First-principles data

With GGA-PBEsol, we obtain for monoclinic Sn₃GeO₈ [#3] (remark: doubtful) a static k value of 14.
With r²SCAN, we obtain for orthorhombic SrCu₂O₃ [#65] (-1.2% biaxial strain in the (010) plane) a distance from Sr to its farthest first-shell neighbor of 2.635 Å and a lattice strain Δd/d0 of the (010) planes of 0.762 %.
With r²SCAN, we obtain for W3NbS7Se [P3m1] (remark: doubtful: it includes the strain energy of another functional's geometry) a formation enthalpy of -0.9 eV/atom.
Calculations on monoclinic InGaO₃ [#12] (at 16 GPa) with GGA-PBE yield a hole effective mass (harmonic mean over directions) of 1.929 m_e.
With PET-MAD-S 1.6 (machine-learned potential), we obtain for HfNbSi4 [Amm2] an average volume per atom of 15 Å3/atom.
With rev-vdW-DF2, we obtain for CdCl2-type MnCl2 [R-3m] (on the lattice of CdCl2) (remark: without LO-TO splitting) a highest Γ-point phonon frequency of 214 cm^-1. In the lab, unstrained MnCl2 (R-3m) shows a highest zone-centre phonon of 234.5 cm⁻¹ (298 K, A1g mode, Raman).
With PET-MAD-S 1.6 (machine-learned potential), we obtain for tetragonal perovskite lead titanate (-1% biaxial strain in the (001) plane) an average volume per atom of 13 Å3/atom. As measured, unstrained PbTiO3 (P4mm) has a volume of 12.68 Å³/atom (298 K, diffraction).
Calculations on rock-salt ZrN [Fm-3m] with r²SCAN yield an average volume per atom of 12 Å3/atom. Experiment gives it a volume of 11.99 Å³/atom (diffraction).
With GGA-PBE, we obtain for hcp platinum a density of states within about 0.2 eV of the Fermi energy of 1.937 states/eV per atom and a Fermi-surface average of vF of 3.643 10⁵ m/s.
With PET-OMat-S+D3(BJ) (machine-learned potential), we obtain for monoclinic W₅S₆Se₄ [#8] a lowest zone-center optical phonon frequency (negative if imaginary) of 57.95 cm^-1.
Calculations on monoclinic CdCuV₂O₇ [#5] with LDA yield a ρ of 4.885 g/cm³ and a lattice angle β of the conventional cell of 100.2 degrees.
Calculations on β-tin-type indium antimonide [#119] with GGA-PBE yield a ρ of 6.933 g/cm³, an average nearest-neighbor distance ⟨dNN⟩ of 3.089 Å, an a-axis lattice constant of 5.971 Å, a unit-cell parameter c of 3.179 Å and a minimum nearest-neighbour distance for In of 3.089 Å. In the lab, InSb (cubic, F-43m) shows a density of 5.78 g/cm³.
With PET-OMAD-S (machine-learned potential), we obtain for orthorhombic PbZrS₃ [#62] (-1.2% biaxial strain in the (010) plane) an average volume per atom of 23 Å3/atom. As measured, unstrained PbZrS3 (Pnma) has a volume of 23.63 Å³/atom (diffraction).
With LDA, we obtain for orthorhombic FeCo₃ [#47] a density of states within about 0.2 eV of the Fermi energy of 1.285 states/eV per atom, a Fermi-surface average of vF of 2.520 10⁵ m/s, a spin polarization around the Fermi energy of -25.72 % and a largest local spin magnetic moment μ_spin of 2.258 μB.
Calculations on trigonal ZrVO₄ [#164] with LDA (remark: doubtful: it includes the strain energy of another functional's geometry) yield a formation enthalpy of -2.9 eV/atom.
Calculations on Mg3ZnS3Se [Pmm2] (-1% biaxial strain in the (001) plane) with GGA-PBEsol yield a static k value of 7.